[rev-vdW-DF2] Pt5GaP in No. 123, -4.5% uniaxial strain along [110]: average volume per atom = 15.0 Å³/atom
[WC] ordered Sr1.5Ca0.5Li in No. 123: formation energy per atom = -0.02 eV per atom
[PBEsol+D3(BJ)] In3Ga2P3Bi2 in R3m, on the lattice of In3Ga2P3Sb2: DOS within ~0.2 eV of E_F = 0.150 states/eV per atom
[HSE] FeMn4 in No. 87, at 8 GPa (remark: doubtful: the run may have ended in a false, metastable or unconverged electronic or spin state): DOS within ~0.4 eV of E_F = 0.545 states/eV per atom, maximum local spin moment = 4.224 Bohr magnetons
[HSE] ZrS2 in No. 166: calculated min. direct gap = 2.468 eV
[GGA-PBEsol] Lu2Zn2Al4SiGe in Amm2, on the lattice of La2Zn2Al4SiGe: avg. NN distance r_NN = 2.605 Å, average Lu-site bond length (16 nearest neighbors) = 3.319 Å
[HSE] chalcopyrite CdGeP2 in I-42d, -3% biaxial strain in the (110) plane: calculated VBM–CBM gap = 1.62 eV; vs measured: unstrained CdGeP2 (I-42d): band gap 1.72 eV
[vdW-DF2] Ca3Nb2O8 in No. 166: calculated VBM–CBM gap = 4.07 eV
[LDA] ZrCu2Ga2 in No. 139: DOS within ~0.2 eV of E_F = 0.421 states/eV per atom
[HSE] KTlSeS in Ima2, +2.25% uniaxial strain along [010], other dimensions held: calculated min. direct gap = 2.124 eV
[r²SCAN] perovskite GdScO3, -3% uniaxial strain along [001]: lowest optical phonon frequency at Γ (imaginary shown as negative) = 86.95 cm^-1
[PET-OMAD-S+D3(BJ) (machine-learned potential)] Br2ICl in No. 12: arithmetic mean of the Voigt and Reuss shear moduli = 10.84 GPa, Young's modulus E in the Hill approximation = 26.14 GPa, highest Gamma-point phonon wavenumber of the calculated cell = 279.0 cm^-1, mixing energy relative to BrCl and BrI in the Cmcm structure = -17.46 meV atom⁻¹, Poisson's ratio (Voigt–Reuss–Hill average) = 0.205
[r2SCAN+D3(BJ)+SOC] InGa3AsSb3 in No. 160, -4.5% biaxial strain in the (0001) plane, other dimensions held: DOS within ~0.2 eV of E_F = 0.029 states/eV per atom
[HSE] TaV3P2 in I4mm: B_0 = 236 GPa
[MACE-MPA-0 (machine-learned potential)] Mn2NiGe in P4/mmm: average volume per atom = 12.5 Å³/atom
[r²SCAN] BeMg3SeTeS2 in No. 8, -1.6% uniaxial strain along [010]: static dielectric constant κ = 7.2
[GGA-PBEsol] CaPdN in No. 131 (remark: doubtful: two programs disagree under PBEsol): ħω_p,c = 1.163 eV, ρλ figure of merit for c-axis transport = 247.1 10⁻¹⁶ Ω m²
[r2SCAN+rVV10] HfPtS4 in P-3m1: average volume per atom = 20.6 Å³/atom
[r²SCAN] InNbO4 in No. 12: static dielectric constant κ = 19.2
[LDA] CoSnO3 in R-3: net spin moment = 0.60 μB/atom
[GGA-PBEsol] Ba2Zn4AlGaPb2 in No. 38: formation energy per atom = -0.29 eV per atom
[r²SCAN] Hg2InAlI4 in No. 1, +2.25% biaxial strain in the (001) plane: average volume per atom = 41.8 Å³/atom
[r²SCAN] ordered Si0.5Ge0.5 in No. 44: average volume per atom = 21.3 Å³/atom
[GGA-PBEsol] Sc4S4TeSe in No. 12: average volume per atom = 23.1 Å³/atom
[GGA-PBEsol] Ti3Mo2Pd in P4/mmm: ρλ figure of merit for c-axis transport = 13.21 10⁻¹⁶ Ω m²
[HSE] MgHg4STe4 in No. 119, at 6 GPa: average volume per atom = 29.6 Å³/atom
[r²SCAN] ordered Sn0.25Si0.75 in No. 166, +1.5% biaxial strain in the (0001) plane: lattice parameter a = 4.107 Å, lattice constant c = 39.60 Å, volumetric mass density = 3.496 g/cm³, avg. NN distance r_NN = 2.430 Å, distance from silicon to the closest atom in its first coordination shell = 2.349 Å, largest Si–ligand distance in the first coordination shell = 2.608 Å
[LDA] Al3P2As in No. 156, +2.25% biaxial strain in the (0001) plane: calculated VBM–CBM gap = 1.37 eV
[GGA-PBEsol] A15 V3Si in No. 223, +1.6% uniaxial strain along [111], other dimensions held: DOS within ~0.2 eV of E_F = 1.521 states/eV per atom, elastic strain energy = 2.521 meV atom⁻¹, uniaxial tensile stress (negative in compression) = 4.324 GPa
[rVV10] V4Se4BrCl3 in No. 8 (remark: doubtful: the cell and its end members may not have kept one structure): mixing energy relative to VSeBr and VSeCl in the P21/m structure = -22.62 meV atom⁻¹
[r2SCAN+D3(BJ)] HfTi3S3Se5 in No. 156: C33 = 41.67 GPa, C44 = 12.78 GPa, Poisson's ratio (Voigt–Reuss–Hill average) = 0.216
[GGA-PBEsol] Mn2CuGe in P4/mmm: net spin moment = 1.24 μB/atom